At the GFN1-xTB (tight binding) level, InGa3N4 (P3m1) (-0.8% uniaxial strain along [0001]) shows a mean atomic volume of 13.8 Å³/atom.

At the PET-OMat-S (machine-learned potential) level, Ga2NP (P3m1) shows a mean atomic volume of 16.1 Å³/atom.

At the DFT (PBEsol) level, WMoB4 (P-3m1) shows a mean atomic volume of 9.1 Å³/atom.

According to DFT (PBE), Ge3Si (P-4m2, no. 115) has a mean atomic volume of 23.1 Å³/atom.

At the DFT (PBEsol) level, AlB3P4 (P-43m, no. 215) shows a mean atomic volume of 13.7 Å³/atom.

At the Stillinger-Weber (force field) level, cubic CdS (F-43m, no. 216) ([111] axis strained uniaxially by +2%) shows a mean atomic volume of 25.1 Å³/atom. Measurements on unstrained CdS (F-43m) find a volume of 24.81 Å³/atom (diffraction).

According to PBE+U, Cs3CrO3 (P213) has a mean atomic volume of 29.1 Å³/atom.

At the DFT (PBEsol) level, Mn5Se8 (C2/m, no. 12) shows a mean atomic volume of 17.7 Å³/atom.

According to SevenNet-l3i5+D3(BJ) (machine-learned potential), Sc3InN4 (C2/m, no. 12) has a mean atomic volume of 11.6 Å³/atom.

At the PET-OMAD-S (machine-learned potential) level, InGaAlAs3 (Cm, no. 8) shows a mean atomic volume of 24.5 Å³/atom.

According to DFT (PBEsol), PtCo3SiS2 (R-3m, no. 166) has a mean atomic volume of 13.0 Å³/atom.

According to PET-OMat-S (machine-learned potential), La2MoSbSe2 (P-4m2, no. 115) (under 3 GPa) has a mean atomic volume of 26.0 Å³/atom.

At the PBE+D3(BJ) level, Al4As3Sb (R3m, no. 160) (-2% biaxial strain parallel to (0001)) shows a mean atomic volume of 23.7 Å³/atom.

At the DFT-LDA level, LiZnSb (P63mc, no. 186) ([010] axis strained uniaxially by -2.4%) shows a mean atomic volume of 18.7 Å³/atom.

According to SevenNet-0+D3(BJ) (machine-learned potential), CdInAlO4 (R3m, no. 160) ([11-20] axis strained uniaxially by +2%) has a mean atomic volume of 12.6 Å³/atom.

At the DFT (PBEsol) level, Co2AgAu (P-6m2, no. 187) ([1-100] axis strained uniaxially by +1.5%) shows a mean atomic volume of 14.0 Å³/atom.